[DFT (r2SCAN)] Zr3Pt2NiGe3 (space group P3m1), (11-20) biaxial strain, ε = -1% (remark: doubtful): average electron effective mass = 1.20 m_e
[DFT-PBEsol] SrGeSe2 (space group Pmc2_1): formation energy per atom = -1.14 eV/atom
[r2SCAN+D3(BJ)] C3BrN (space group P2_1/m): average electron effective mass = 0.99 m_e
[DFT-PBEsol] spinel Mg2GeO4: calculated energy gap = 3.24 eV; vs expt.: Mg2GeO4 (spinel, Fd-3m): optical gap = 5.1 eV (film, spectroscopic ellipsometry)
[rVV10] RePtS3Se (space group P3m1) (remark: doubtful: the cell is unstable against strain in DFT): K0 = 48 GPa
[r2SCAN-L] SiNiGe (space group Pnma): mean density of states in a window of roughly ±0.4 eV centred on EF = 0.332 states/eV per atom
[MS-B86bl] Ca2RuBiO6 (space group C2/m) (remark: doubtful: it includes the strain energy of another functional's geometry): formation energy per atom = -1.68 eV/atom
[hybrid DFT (HSE06)] YSc2SiC (space group P4/mmm): mean density of states in a window of roughly ±0.2 eV centred on EF = 0.399 states/eV per atom, GH = 85.88 GPa, VRH-averaged elastic modulus E = 202.8 GPa, C11 = 252.4 GPa, C12 = 45.19 GPa, C13 = 31.23 GPa
[DFT (r2SCAN)] ordered BaSn0.75Ge2.25 (space group Cm), [001] axis strained uniaxially by +1.6%: maximum distance from Ba to its first-shell neighbors = 4.348 Å, mean strain normal to the load axis = -0.413 %
[BEEF-vdW] CrAg4 (space group P-1): magnetic moment = 0.00 Bohr magnetons per atom
[hybrid DFT (HSE06)] Al8As3Sb5 (space group R3m), R3m order with 25% unlike pairs: calculated lowest direct bandgap = 1.270 eV
[hybrid DFT (HSE06)] Lu3O4Br (space group P4/mmm): volume = 16.6 A^3/atom
[WC] Ti3SbO2 (space group P-3m1): mean density of states in a window of roughly ±0.2 eV centred on EF = 0.840 states/eV per atom
[CHGNet 0.3.0 (machine-learned potential)] LiSmPd2P2 (space group P-3m1): volume = 16.8 A^3/atom
[DFT (r2SCAN)] Na8Ba2Bi3Sb (space group Pm): average electron effective mass = 0.10 m_e
[DFT-PBEsol] WPd8 (space group I4/mmm): C33 = 291.8 GPa, C44 = 113.9 GPa, Poisson's ratio νH in the Hill approximation = 0.336, speed of sound (longitudinal, polycrystalline) = 5.029 km/s, speed of sound (shear waves, polycrystal) = 2.500 km/s, Debye characteristic temperature from elastic data = 342.1 K
[optB88-vdW] O (space group I4/mmm): calculated energy gap = 0.00 eV
[DFT (r2SCAN)] AsS (space group C2/c), under 4.5 GPa pressure (remark: doubtful): average electron effective mass = 0.46 m_e
[DFT-PBEsol] CaNi5 (space group P6/mmm), on the lattice of GdNi5: mean density of states in a window of roughly ±0.2 eV centred on EF = 1.282 states/eV per atom, spin polarization near the Fermi level = -39.55 %, max. atomic spin moment ms = 0.460 μ_B
[PET-OMat-S (machine-learned potential)] V3Pd2Pt (space group P4/mmm), +2.4% uniaxial strain along [110]: strain energy Es = 3.729 meV/atom, uniaxial normal stress (compression negative) = 3.524 GPa
[PET-OMat-S (machine-learned potential)] Cu2CdSiSSe3 (space group Cm) (remark: without LO-TO splitting): ω_max(Γ) = 440 1/cm
[DFT-PBEsol] V2Ir3Zn (space group P4/mmm), at 1.5 GPa: mean density of states in a window of roughly ±0.2 eV centred on EF = 0.888 states/eV per atom
[PET-OMat-S (machine-learned potential)] ordered CaAl1.5Ga2.5 (space group Amm2), (010) biaxial strain, ε = +3%: strain energy Es = 10.45 meV/atom, average in-plane normal stress (+ tensile, − compressive) = 2.618 GPa
[DFT (LDA)] WB2 (space group R-3m): volume = 9.3 A^3/atom; vs expt.: WB2 (P6/mmm): volume = 8.03 Å³/atom (diffraction)
[HSE06+D3(BJ)] C2Cl4N3P (space group Cmcm), at 2 GPa: calculated energy gap = 4.67 eV
[SevenNet-0 (machine-learned potential)] MgTaAu6 (space group P4/mmm): formation energy per atom = -0.22 eV/atom
[PBEsol+DMFT] CoNi4 (space group R-3m): largest long-lived d-shell local moment in the paramagnetic state = 0.931 μ_B, largest instantaneous d-electron local moment = 1.653 μ_B, quasi-particle mass in units of the bare band mass = 2.232
[rVV10] SrPbPCl (space group Pmm2): median photon energy of the optical transitions = 3.303 eV
[DFT (r2SCAN)] ordered RbSr0.5Ca0.5As0.5P0.5 (space group Pm), [100] axis strained uniaxially by +1.5%: volume = 36.5 A^3/atom
[HLE16] Ca3V2O8 (space group C2/m), [010] axis strained uniaxially by -0.75% (remark: doubtful): directionally averaged hole effective mass (harmonic mean) = 3.339 m_e
[DFT-PBEsol] Mo3SiC (space group Cmcm), at the lattice parameters of Ta3SiC: mean density of states in a window of roughly ±0.2 eV centred on EF = 0.780 states/eV per atom
[HSE06+D3(BJ)] C10H5ClO3 (space group P-1), under 6 GPa pressure: calculated lowest direct bandgap = 3.793 eV